[PBE] Ni2PdY2 in P4/mbm, No. 127: average volume per atom = 19 Å^3/atom
[PET-OMAD-S (machine-learned potential)] ordered In0.5Ga0.5As0.5Sb0.5 in P3m1, No. 156: average volume per atom = 28 Å^3/atom
[PBE+D3] periclase (MgO): average volume per atom = 10 Å^3/atom [experiment: volume 9.34 Å³/atom (296 K, diffraction)]
[PBEsol] PtIrNa8O8 in P4/m, No. 83: average volume per atom = 13 Å^3/atom